First-principles data

We ran r2SCAN, of the electrons alone on TcSeS (space group F-43m) and found that its refractive index is 4.151 and its birefringence is 0.000.

When ZrSc2O5 (space group P-1) is calculated with r2SCAN, of the electrons alone, at long wavelengths, the refractive index is 2.129 and the birefringence is 0.036.

When AlCuBr4 (space group P-42c) is calculated with r2SCAN, of the electrons alone, the refractive index is 1.832 and the birefringence is 0.045.

When InS (space group R-3m) is calculated with r2SCAN, of the electrons alone, at long wavelengths, the refractive index is 3.330 and the birefringence is 0.584.

When La4O2N2Se (space group R3m) is calculated with r2SCAN, of the electrons alone, at long wavelengths, the refractive index is 2.549 and the birefringence is 0.149.

We ran r2SCAN, of the electrons alone, at long wavelengths on CdZn(SeCN)4 (space group I-4) and found that its refractive index is 1.847 and its birefringence is 0.073.

When AgCsCl2 (space group Cmcm) is calculated with r2SCAN, of the electrons alone, at long wavelengths, the refractive index is 1.761 and the birefringence is 0.022.

When dzharkenite (FeSe2) is calculated with r2SCAN, of the electrons alone, the refractive index is 4.201 and the birefringence is 0.000.

Experiment gives Sn3(PO4)F3 (R3) a size of the birefringence of 0.027 (at 546 nm, polarizing microscope with Berek compensator). We ran r2SCAN, of the electrons alone, at long wavelengths on Sn3(PO4)F3 (space group R3) and found that its refractive index is 1.837 and its birefringence is 0.005.

When TaTiNdO6 (space group Pmc2_1) is calculated with r2SCAN, of the electrons alone, at long wavelengths, the refractive index is 2.278 and the birefringence is 0.155.

When double perovskite TiMgLa2O6 is calculated with r2SCAN, of the electrons alone, at long wavelengths, the refractive index is 2.193 and the birefringence is 0.033.

We ran PBEsol, of the electrons alone, at long wavelengths on Hf2SrRaO6 (space group Cmcm) and found that its refractive index is 2.162 and its birefringence is 0.014.

When KSc2AsS2 (space group P-3m1) is calculated with r2SCAN, of the electrons alone, at long wavelengths, the refractive index is 2.847 and the birefringence is 0.787.

When MgLiBN2 (space group I-4m2) is calculated with r2SCAN, of the electrons alone, the refractive index is 1.731 and the birefringence is 0.226.

In the lab, LaBO3 (Pnma) shows a refractive index of 1.856 (at 589 nm, middle principal value). We ran r2SCAN, of the electrons alone, at long wavelengths on H-LaBO3 (space group P2_1/m) and found that its refractive index is 1.867 and its birefringence is 0.149.

When TaCsO3 (space group Pm-3m) is calculated with r2SCAN, of the electrons alone, at long wavelengths, the refractive index is 2.387 and the birefringence is 0.000.

We ran r2SCAN, of the electrons alone, at long wavelengths on AgC4N3 (space group Ima2) and found that its refractive index is 1.797 and its birefringence is 0.321.

We ran r2SCAN, of the electrons alone, at long wavelengths on TiPb3O6 (space group Cm) and found that its refractive index is 2.396 and its birefringence is 0.062.

We ran r2SCAN, of the electrons alone, at long wavelengths on ordered Mg0.5Zn0.5Se2C2N2 (space group P-1) and found that its refractive index is 1.881 and its birefringence is 0.362.

When VNbCaO6 (space group P1) is calculated with PBEsol, of the electrons alone, the refractive index is 2.177 and the birefringence is 0.319.

We ran PBEsol, of the electrons alone on AlNaS2 (space group I4/mcm) and found that its refractive index is 2.205 and its birefringence is 0.159.

When Li5OBr3 (space group Immm) is calculated with r2SCAN, of the electrons alone, at long wavelengths, the refractive index is 1.788 and the birefringence is 0.020.

We ran r2SCAN, of the electrons alone, at long wavelengths on Ca2SrPN (space group Cc) and found that its refractive index is 2.581 and its birefringence is 0.045.

When VNaO2F2 (space group P2_1) is calculated with r2SCAN, of the electrons alone, at long wavelengths, the refractive index is 1.785 and the birefringence is 0.524.

Experiment gives Na4P2O7 (P212121) a refractive index of 1.475 (single crystal, at 589 nm, least principal value). We ran r2SCAN, of the electrons alone, at long wavelengths on Na4P2O7 (space group P2_12_12_1) and found that its refractive index is 1.491 and its birefringence is 0.023.

We ran r2SCAN, of the electrons alone, at long wavelengths on monoclinic LuOF and found that its refractive index is 1.772 and its birefringence is 0.118.

When BaGeO3 (hexagonal) is measured, the refractive index is 1.726 (at 589 nm, greatest principal value). When 6H-BaGeO3 is calculated with r2SCAN, of the electrons alone, at long wavelengths, the refractive index is 2.111 and the birefringence is 0.018.

When ZnKAs (space group P6_3/mmc) is calculated with r2SCAN, of the electrons alone, the refractive index is 2.891.

We ran r2SCAN, of the electrons alone, at long wavelengths on SiP2O7 (space group P6_3/m) and found that its refractive index is 1.584 and its birefringence is 0.001.

When Hf4Cs8SbF21 (space group P3m1) is calculated with r2SCAN, of the electrons alone, the refractive index is 1.663 and the birefringence is 0.288.

When GeSi2O6 (space group C2) is calculated with r2SCAN, of the electrons alone, the refractive index is 1.595 and the birefringence is 0.018.

When SnZnNa2O4 (space group P2/m) is calculated with r2SCAN, of the electrons alone, at long wavelengths, the refractive index is 1.859 and the birefringence is 0.203.